Calculated properties

According to an estimate of Ce³⁺'s light (PBEsol ΔSCF and a learned potential's force constants), Sr$_{3}$LuScO$_{6}$ (space group R-3c) has a predicted Stokes shift ΔS of the Ce³⁺ activator of 0.19 eV and an estimated spectral width of each of the two luminescence bands of trivalent cerium at room temperature of 189 meV.

At the r²SCAN+rVV10 level, the ordered TiRu$_{2}$Sn$_{0.4}$Si$_{0.6}$(001) surface (space group C2/m) shows a surface energy of 2.90 J m⁻².

At the r2SCAN meta-GGA level, GdTiTaO$_{6}$ (space group P2$_{1}$/c) shows a volumetric mass density of 7.46 g/cm³, an energy above the lowest-energy combination of other phases of -11 meV/atom and a cohesive energy of 7.21 eV/atom.

At the r2SCAN meta-GGA level, HfTi$_{2}$VO$_{6}$ (space group R3) shows a bulk elastic modulus of 195 GPa.

At the r2SCAN meta-GGA level, Ba$_{7}$PbO$_{8}$ (space group R3m) shows a volumetric mass density of 6.40 g/cm³ and a cohesive energy of 5.06 eV/atom.

According to r2SCAN meta-GGA, KZr2NiIr3PdAl2SbAs (space group R3m) has a magnetization M of 0.00 μB per atom.

At the r²SCAN+rVV10 level, Pb$_{2}$Hf$_{2}$Ge$_{11}$O$_{30}$ (space group C2/m) shows a bulk elastic modulus of 227 GPa.

According to r²SCAN+rVV10, Sc$_{11}$Ni$_{8}$Bi$_{11}$ (space group C2) has a shear modulus μ of 51 GPa and a Young's modulus of 128 GPa.

At the r²SCAN+rVV10 level, the (0001) surface of Cs2Au (space group P-3m1) shows a vacuum work function of 2.11 eV.

According to r²SCAN+D4, LaBiSb (space group Cmcm) has a volumetric mass density of 7.83 g/cm³, an energy above the lowest-energy combination of other phases of 120 meV/atom and a DOS at E$_{F}$ of 0.49 per eV per atom.

At the HSE06 hybrid DFT level, CaPb2MgO6 (space group Pmn21) shows a computed electronic band gap of 1.70 eV.

According to r²SCAN+rVV10, Ce$_{6}$RuTe$_{2}$ (space group P-62m) (remark: the magnetic order is undecided) has a largest atom-resolved magnetic moment of 1.09 Bohr magnetons, a J$_{s}$ of 0.00 T, an abs(P(E$_{F}$)) of 0.00 % and an energy of the lowest non-ferromagnetic order relative to the ferromagnetic state of -6 meV per magnetic atom.

According to HSE06 hybrid DFT, Ag$_{15}$Sn$_{2}$P$_{15}$N$_{32}$ (space group I-4) has a computed E$_{gap}$ with SO coupling of 2.76 eV, a volumetric mass density of 6.32 g/cm³ and an energy above the lowest-energy combination of other phases of 218 meV/atom.

At the r2SCAN meta-GGA level, Ca$_{2}$YTh$_{3}$Sb$_{6}$ (space group C2/m) shows a direction-averaged CLTE at room temperature (full QHA with r2SCAN) of 10.6 10⁻⁶/K, an absolute ratio of negative- to positive-Grüneisen mode contributions to thermal expansion at room temperature, calculated with r²SCAN of 0.00 %, a lowest linear thermal expansion coefficient in any direction at room temperature (r2SCAN) of 9.1 10⁻⁶/K and a largest principal thermal expansion coefficient at room temperature calculated with r2SCAN of 11.9 10⁻⁶/K.

According to DFT (PBEsol), the anatase-type ZrO$_{2}$(101) surface has an ionization potential of 7.22 eV.

According to r2SCAN meta-GGA, CsSr$_{3}$Nb$_{8}$O$_{16}$ (space group Pm) has an enthalpy of formation of -2.78 eV/atom.